Calculated properties

With PBEsol, we obtain for cubic mercury polonide (Fm-3m) an energy of formation of 0.01 eV per atom.
Calculations on W2B4H (P3m1) (no spin) with r2SCAN yield an energy of formation of -0.22 eV per atom.
Calculations on SiO2: α-quartz with 1 Ge and 3 O added, and 1 Si removed, structure 1c50db with our DFT code (PBEsol) yield an energy from the start of -0.32 eV.
With VASP (PBEsol with hybrid band edges), we obtain for GaN (cubic, dopant Mg, dopant density 10^16/cm³, growth temp. 1400 °C, anion share 1) an acceptor level of 0.127 eV.
With our DFT code (PBEsol), we obtain for HfO2: polar orthorhombic HfO2 with 1 C and 1 La added, and 1 Hf and 2 O removed, in charge state +1, structure edc1d1 an energy from the start of 1.05 eV.
Experiment gives LiAlO2 (phase not stated) a formation enthalpy of -1188.7 kJ/mol, or -3.0799 eV/atom (298 K). With r2SCAN, we obtain for α-LiAlO2 (R-3m) an energy of formation of -2.98 eV per atom.
Calculations on hexagonal Ba3MgTe2S3 (P63/mcm) with r²SCAN+rVV10 yield a volume of 29.9 Å³ per atom.
With our DFT code (PBEsol), we obtain for Si: silicon with 2 Sb added and 1 Si removed, in charge state +1, structure 6db6e7 an energy from the start of 0.02 eV.
With VASP (PBEsol), we obtain for GaSe grown at 800 °C (anion share 1) with P at a doping level of 10^17.55 cm⁻³ (remark: in holes, at the solubility limit) a log10 of the doping limit per cm³ of 17.73.
Calculations on a (11-20)-oriented surface of hexagonal Li2Pt (P6/mmm) with PBE yield a work function of 3.52 eV.
Calculations on lithium-doped CuI containing 20 mol% CuBr, with a dopant concentration of 10^16.5 cm⁻³, grown at 260 °C and anion share 0.74 with VASP (PBEsol with hybrid band edges) yield a log10 of the holes per cm³ of 18.56 and a log10 of the compensating charge per cm³ of 17.65.
Calculations on CsPa2Sc2As5 (R-3m) with PBE yield a net moment of 0.00 μB per atom.
With r2SCAN, we obtain for hexagonal ordered Zr0.5Ti0.5O (P-6) a density of 6.19 g/cm³, an energy above competing phases of 61 meV/atom, a cohesive energy of 6.82 eV/atom and a states at Fermi level of 0.06 per eV per atom.
Experimentally, PbGeO3 (P2/c) has a volume of 15.95 Å³/atom (diffraction). Calculations on rhombohedral lead metagermanate (R-3) with HSE06+D3 yield a volume of 14.7 Å³ per atom.
Calculations on tetragonal BaCu2O2 (I41/amd) with HSE06 yield a theoretical band gap of 2.60 eV.
Calculations on rhombohedral yttrium oxide fluoride (ion: F, by: vacancy, directions: 1) with r²SCAN (on a learned potential's structures, which DFT didn't relax again where its forces were small, with any size correction from that potential's own relaxations) yield a migration barrier for F by vacancies of 0.13 eV.
With r2SCAN, we obtain for ScRu3Pd3P4 (P-6) an energy of formation of -0.72 eV per atom.
With r²SCAN+rVV10, we obtain for half-Heusler LiMgBi (F-43m) an energy of formation of -0.35 eV per atom.
Calculations on monoclinic AlWReO8 (Cm) with r2SCAN yield a density of 5.61 g/cm³, an energy above competing phases of 18 meV/atom and a cohesive energy of 6.07 eV/atom.
Calculations on tetragonal CsBrF (I4/mmm) with DD-r²SCANH with spin-orbit coupling yield a theoretical band gap of 5.60 eV.
Calculations on RbBi2F7 (Pmmn) (no spin) with r2SCAN yield a density of 5.86 g/cm³ and a cohesive energy of 3.84 eV/atom.
With r²SCAN+rVV10, we obtain for triclinic BaAg4S3 (P1) a net moment of 0.00 μB per atom.
Calculations on CdSc2Se4 (Fd-3m) with HSE06+D3 yield a volume of 24.5 Å³ per atom.
With HSE06 defect energies with mass action, we obtain for MoTe2 grown at 800 °C (anion share 0.3) with Nb at a doping level of 10^19.3 cm⁻³ (remark: an upper limit) a log10 of the compensating charge per cm³ of 12.